With DFT-PBEsol, we obtain for AlB2-type ScB₂ ([112̄0], [11̄00] shear strain component = +1.5%) an electron-phonon coupling constant λ of 0.304 and an electrons' mean free path at 300 K of 13.78 nm.
With DFT-PBEsol, we obtain for Ru₃Rh (P6̄m2) a lowest optical phonon at the zone centre (negative if imaginary) of 129.7 cm⁻¹, a resistivity from phonons at 300 K (in the basal plane) of 7.620 μΩ cm, a resistivity from phonons at 300 K (along c) of 10.50 μΩ cm, an electron-phonon coupling constant λ of 0.412 and an electrons' mean free path at 300 K of 7.347 nm.
With DFT (LDA), we obtain for half-Heusler MgCuSn a density of states within about 0.2 eV of the Fermi level of 0.330 states/eV per atom and a mean Fermi velocity of 10.23 10⁵ m/s.
With AM05, we obtain for φ-AgIn₂ (+1% biaxial strain parallel to (001)) (remark: doubtful) an energy relative to the unstrained cell of 1.610 meV/atom.
Calculations on Ti₂Cd (I4/mmm) (+0.8% biaxial strain parallel to (001)) with DFT (r2SCAN) (remark: doubtful) yield a Drude plasma energy (in the basal plane) of 3.170 eV.
Calculations on rock-salt RbI (Fm-3m) with PBEsol0 yield a calculated band gap of 5.52 eV. Experiment gives it a band gap of 6.1 eV (rocksalt).
With r2SCAN+rVV10, we obtain for AuCu3-type YIn3 (Pm-3m) (remark: doubtful: it includes the strain energy of another functional's geometry) an energy of formation of -0.55 eV/atom.
Calculations on MgPbS₂ (P4/mmm) with PW91 (remark: doubtful: it includes the strain energy of another functional's geometry) yield an energy of mixing from PbS and MgS in the Fm-3m structure of 179.5 meV/atom.
Calculations on B2 RbCl with DFT-PBE yield a Poisson's ratio (Hill average) of 0.283, a longitudinal speed of sound in a polycrystal of 2.977 km/s, a transverse speed of sound in a polycrystal of 1.637 km/s and an elastic Debye temperature of 171.1 K. As measured, RbCl (Fm-3m) has a Debye temperature of 168 K (298 K, from elastic constants, sound velocities). As measured, RbCl (cubic, Fm-3m) has a Poisson's ratio of 0.29 (293 K, polycrystalline average calculated from single-crystal elastic data). As measured, RbCl (rock salt, Fm-3m) has a longitudinal speed of sound of 3.07 km/s (298 K, Hill average from single-crystal stiffnesses, ultrasonic pulse) and a transverse speed of sound of 1.643 km/s (295 K, Hill average from single-crystal stiffnesses, ultrasonic pulse).
With DFT-PBEsol, we obtain for TiNbC₂ (P4/mmm) an energy of formation of -0.81 eV/atom.
Calculations on InAlP₂ (P3m1) with DFT-PBE yield a calculated band gap of 1.44 eV. Experimentally, In0.5Al0.5P (zincblende random alloy, F-43m) has a smallest direct gap of 2.6 eV (film, low-temperature optical absorption).
Calculations on Hf2VCN2 (P3m1) with DFT-PBEsol yield a volume of 10.7 Å³/atom.
Calculations on CaSn (Cmcm) with DFT-PBE yield a volume of 30.8 Å³/atom.
With PET-OMat-S (machine-learned potential), we obtain for delafossite CuAlO₂ (R3̄m) (-1% biaxial strain parallel to (0001)) a mean lattice thermal conductivity at 300 K of 56.45 W/(m K), a lattice thermal conductivity across the c axis at 300 K of 50.25 W/(m K), a lattice thermal conductivity along the c axis at 300 K of 68.86 W/(m K) and a mean lattice thermal conductivity at 300 K with a single isotope of each element of 57.21 W/(m K). As measured, unstrained CuAlO2 (delafossite, R-3m) has a thermal conductivity of 3.5 W/(m K) (298 K).
Calculations on AlBP₂ (P4̄m2) with PET-OMAD-S (machine-learned potential) yield a volume of 15.7 Å³/atom.
Calculations on 1T-SnS₂ (-1% biaxial strain parallel to (0001)) with r2SCAN+D3(BJ) (remark: doubtful) yield a hole mass (harmonic mean over directions) of 1.596 m_e.
With DFT-PBEsol, we obtain for InGa2P3 (I-4m2) a mean electron mass of 0.10 m_e.
Calculations on CaNi₂Ge₂ (I4/mmm) with PET-OMAD-S (machine-learned potential) yield an elastic constant C44 of 45.33 GPa, a Poisson's ratio (Hill average) of 0.323, a longitudinal speed of sound in a polycrystal of 4.787 km/s, a transverse speed of sound in a polycrystal of 2.448 km/s and an elastic Debye temperature of 323.6 K.
With DFT-PBEsol, we obtain for antifluorite K₂Te a Poisson's ratio (Hill average) of 0.296, a longitudinal speed of sound in a polycrystal of 3.042 km/s, a transverse speed of sound in a polycrystal of 1.638 km/s and an elastic Debye temperature of 154.6 K.
With GLLB-SC, we obtain for half-Heusler TiPdSn a hole mass (harmonic mean over directions) of 0.653 m_e.
With DFT-PBEsol, we obtain for zinc blende ZnS (at 3 gigapascals) a mean electron mass of 0.18 m_e. In the lab, ZnS (zincblende, F-43m) at ambient pressure shows an electron mass of 0.3 m_e (298 K).
With PET-MAD-S 1.6 (machine-learned potential), we obtain for ZrWTi₂C₄ (I4̄m2) a lowest optical phonon at the zone centre (negative if imaginary) of 142.7 cm⁻¹.
Calculations on In₃AlN₄ (R3̄m) with WC yield a mean electron mass of 0.12 m_e.
With PBE+D3(BJ), we obtain for AgGa (P6̄m2) a volume of 16.8 Å³/atom. Measurements on AgGa (Pm-3m) find a volume of 15.94 Å³/atom (diffraction).